1. fcc Co: PBE (remark: doubtful) V/N 10.3 Å³/atom [experiment: volume = 11.17 Å³/atom (diffraction)]
2. BiI (P6$_3$/mmc): PBE+D3(BJ) average DOS within approximately ±0.2 eV of the Fermi level 1.032 states/eV per atom, mean magnitude of the group velocity on the Fermi surface 4.738 10⁵ m/s, total energy with respect to the C2/m structure (form 1) 770.7 meV atom⁻¹
3. tetragonal Ho1 Ir2 Sn2 (I4/mmm, tetragonal), at the lattice parameters of HoFe2Sn2: PBEsol theoretical band gap 0.00 eV
4. Sr$_2$BiNbO$_6$ (I4/m): HSE06@PBE theoretical band gap 3.46 eV
5. In2PAs (Pmn21): PBE+D3(BJ) lowest zone-center optical phonon frequency (negative if imaginary) 54.14 cm-1
6. wurtzite AlSb (P6$_3$mc): PBE (remark: doubtful) low-frequency dielectric constant 13.1 [experiment: AlSb (F-43m): static permittivity = 12.04]
7. Pb$_2$SnTiO$_6$ (Fm-3m), under 3 GPa: HSE06 theoretical band gap 4.27 eV
8. Mn2Ir4HgGe (R-3m), +1.5% biaxial strain in the (0001) plane: PBE unit-cell edge length a 4.444 angstrom, cell parameter along the c axis 21.39 angstrom, mass density 15.69 g cm⁻³, average nearest-neighbor distance 2.575 angstrom, minimum distance from Mn to its nearest neighbors 2.607 angstrom, first-shell Mn bond distance (max.) 3.167 angstrom